First-principles data

PET-MAD-S 1.6 (machine-learned potential) gives defect chalcopyrite zinc indium telluride a V/N of 34.2 Å³ per atom. vdW-DF-C09 gives PbZrBa2O6 (P4/mmm, #123) (biaxially strained by +1% in the (110) plane) a calculated minimum direct band gap of 1.305 eV. WC gives AlGaNAs (Pmm2) a density of states within about 0.2 eV of the Fermi energy of 0.166 states/eV per atom and a mean Fermi velocity ⟨vF⟩ of 4.782 10⁵ m/s. DFT-PBE predicts that IrCr2B2 (Pnnm, #58) has a highest spin magnetic moment among all atomic sites of 0.000 Bohr magnetons. r²SCAN+D3(BJ) gives Janus SnSSe (P3m1 ordering, 50% unlike pairs) a configurational energy relative to the ordered P3m1 structure containing 20% unlike pairs of 2.294 meV per atom. DFT-PBEsol predicts that hafnium orthosilicate (P21, #4) (biaxially strained by -3% in the (001) plane) has a first-shell Hf bond distance (max.) of 1.945 Å and an out-of-plane strain ε⊥ for the (001) orientation of -0.093 %. DFT-r2SCAN predicts that wurtzite aluminium phosphide has a Debye temperature (elastic) of 558.4 K. Experimentally, AlP (F-43m) has a Debye temperature of 687 K (300 K). DFT-PBE predicts that Hf3LaBaLiO9 (P3m1, #156) has a V/N of 14.4 Å³ per atom. SevenNet-l3i5 (machine-learned potential) gives lithium bismuthate (R-3c, #167) (biaxially strained by -2% in the (0001) plane) a V/N of 12.3 Å³ per atom. GFN1-xTB (tight binding) gives AlGa5P4As2 (Cm, #8) a Debye temperature (elastic) of 351.5 K. PET-OMat-S (machine-learned potential) predicts that VTiSi4 (Amm2, #38) has a K0 of 142 GPa. DFT (LDA) predicts that InAgSeS (I212121, #24) has a heat of formation of -0.44 eV/atom. PBE+D3(BJ) predicts that platinum ditelluride (P-3m1, #164) (biaxially strained by +2% in the (10-10) plane) (remark: doubtful) has a mean Fermi velocity ⟨vF⟩ of 5.321 10⁵ m/s. PBE+D3(BJ) predicts that Sb2Se2Te (R3m, #160) (biaxially strained by +2% in the (0001) plane) has a V/N of 28.3 Å³ per atom. Experiment gives unstrained Sb2Se2Te (R3m) a volume of 28.79 Å³/atom (diffraction). DFT-PBEsol predicts that Ga2AlN3 (Imm2, #44) (biaxially strained by +1.5% in the (001) plane) has a wavenumber of the lowest-lying optical phonon at the Brillouin zone centre (negative if imaginary) of 177.3 cm^-1, an ε∞ (isotropic average) of 5.502 and a long-wavelength index of refraction (isotropic average) of 2.345. DFT-PBEsol gives AlGa3In2As6 (P3m1, #156) a K0 of 64 GPa. DFT-PBE gives Sr2OI2 (Ibam, #72) (biaxially strained by -0.5% in the (100) plane) a unit-cell parameter a of 7.819 Å, a lattice constant b of 12.97 Å, a lattice parameter c of 6.510 Å, a theoretical density of 4.476 g/cm³, a mean NN distance of 2.798 Å and a shortest Sr–X distance (X in the first shell) of 2.394 Å. Experimentally, Sr2OI2 (Ibam) has a = 7.412, b = 12.955, c = 6.475 Å (173 K, diffraction, on the paper's own axes). PET-OMat-S (machine-learned potential) predicts that NiCo3Fe (Cm, #8) (biaxially strained by -2.25% in the (001) plane) has a V/N of 10.7 Å³ per atom. r²SCAN+rVV10 predicts that Ti2PbSrO6 (I-42m, #121) has a calculated bandgap energy of 2.24 eV. As measured, Pb0.5Sr0.5TiO3 (alloy) has an optical gap of 3.55 eV (film). PET-OMat-S (machine-learned potential) predicts that Sc2BN3 (P63mc, #186) has a heat of formation of -1.00 eV/atom. DFT-PBE predicts that manganese disilicide (Fm-3m, #225) has a density of states within about 0.2 eV of the Fermi energy of 0.684 states/eV per atom, a mean Fermi velocity ⟨vF⟩ of 4.686 10⁵ m/s, a spin polarisation near the Fermi level of -32.25 %, a highest spin magnetic moment among all atomic sites of 1.563 Bohr magnetons and a ΔE (vs. I4/mcm phase) of 177.5 meV per atom. Stillinger-Weber (force field) predicts that Zn8S7Te (P3m1, #156) (under uniaxial strain of +1.2% in the [11-20] direction) has a ΔE vs. the undeformed cell of 1.078 meV per atom and a uniaxial stress σ (positive in tension) of 1.381 GPa. PBE+D3(BJ) predicts that AlAgOSe (Pmm2, #25) has a heat of formation of -0.75 eV/atom. SevenNet-0+D3(BJ) (machine-learned potential) predicts that AlInCdO4 (R3m, #160) (under uniaxial strain of -2% in the [11-20] direction) has a V/N of 12.4 Å³ per atom.